Calculated properties

Within PBE+D3(BJ), orthorhombic S₂Si is found to have a computed minimum direct energy gap of 2.997 eV.
Measurements on unstrained HfO2 (monoclinic, P21/c) find a smallest direct gap of 5.61 eV (powder, 300 K, diffuse reflectance). ferroelectric orthorhombic HfO₂ (+1% uniaxial strain parallel to [100]) was studied in PBE, where its computed minimum direct energy gap equals 4.570 eV.
Experimentally, unstrained P2Zn3 (P42/nmc) has a band gap of 1.5 eV (300 K, direct). α-P₂Zn₃ (P4₂/nmc) (biaxially strained by -2% in the (100) plane) was studied in PBE0@PBE, where its computed minimum direct energy gap equals 1.523 eV.
Within r2SCAN, Al₆As₂PSb₃ (P31m) is found to have a computed minimum direct energy gap of 0.782 eV.
As measured, unstrained MgO (rock salt, Fm-3m) has a band gap of 7.7 eV. Within GW (G0W0@LDA), MgO (+2% uniaxial strain parallel to [111]) is found to have a computed minimum direct energy gap of 7.261 eV.
BAlNP (R3m) (+2% biaxial strain in the (0001) plane, other dimensions held) was studied in HSE06@PBE, where its computed minimum direct energy gap equals 2.416 eV.
Within HSE06@PBE, CaRh2O4 (Fd-3m) (+4.5% uniaxial strain along [111]) is found to have a computed minimum direct energy gap of 2.896 eV.
BiO₃Sc (P6₃/mmc) was studied in GW (G0W0@PBE), where its computed minimum direct energy gap equals 2.970 eV.
Ge₅N₈Si (I4̄) (biaxially strained by -0.75% in the (001) plane) was studied in PBEsol, where its computed minimum direct energy gap equals 2.245 eV.
SSe₂Zn₃ (P3m1) (-0.5% uniaxial strain parallel to [11̄00]) was studied in GW (G0W0@PBE), where its computed minimum direct energy gap equals 2.373 eV.
Measurements on unstrained AlSb (F-43m) find a smallest direct gap of 2.2 eV (Gamma-point gap). Within GW (G0W0@LDA), wurtzite AlSb (biaxially strained by +1.2% in the (0001) plane) is found to have a computed minimum direct energy gap of 1.072 eV.
Within RPBE, Na2In2S3 (C2/m) is found to have a computed minimum direct energy gap of 1.543 eV.
Experimentally, MgO2Zn (alloy, P63mc) has a band gap of 4.5 eV (film). Within HSE06@PBE, MgO₂Zn (P3m1) (-2.4% uniaxial strain parallel to [112̄0]) is found to have a computed minimum direct energy gap of 3.416 eV.
Within r2SCAN+D3(BJ), Bi₂O₄RbTl (C2) (+1% uniaxial strain parallel to [100]) is found to have a computed minimum direct energy gap of 2.510 eV.
AlGaIn₂P₄ (P3m1) was studied in HSE06@PBE, where its computed minimum direct energy gap equals 1.393 eV.
In experiments on AgBr (phase not stated), the smallest direct gap is 4.44 eV (4.2 K, exciton peak plus binding energy, optical absorption). zinc-blende AgBr was studied in PBE+D3(BJ), where its computed minimum direct energy gap equals 0.982 eV.
When LiNbO3 (R3c) at ambient pressure is measured, the smallest direct gap is 4.3 eV (single crystal, 298 K, direct transition). paraelectric LiNbO₃ (under an applied pressure of 4.5 GPa) was studied in LDA, where its computed minimum direct energy gap equals 2.661 eV.
Experiment gives CdO4Zn3 (alloy, P63mc) a band gap of 2.46 eV (film, near-band-edge luminescence). CdO₄Zn₃ (Amm2) was studied in PBE, where its computed minimum direct energy gap equals 0.347 eV.
HfMgO₃ (P4mm) (lattice fixed to that of MgTiO₃) was studied in GW (G0W0@PBE), where its computed minimum direct energy gap equals 3.887 eV.
Within PBE0, Cu₂GaInSe₄ (I4̄) is found to have a computed minimum direct energy gap of 1.683 eV.
CdSSnTe (P3m1) was studied in PBE, where its computed minimum direct energy gap equals 0.937 eV.
Within PBE0, Al₄Cu₃LiO₈ (C2) is found to have a computed minimum direct energy gap of 3.839 eV.
In the lab, WO3 (P21/c) shows a smallest direct gap of 3.5 eV (direct optical gap, photoelectrochemical). WO3 (Pm-3m) was studied in HSE06@PBE, where its computed minimum direct energy gap equals 3.235 eV.
A nanosheet of Ga₂SeTe was studied in HSE06, where its computed minimum direct energy gap equals 2.092 eV.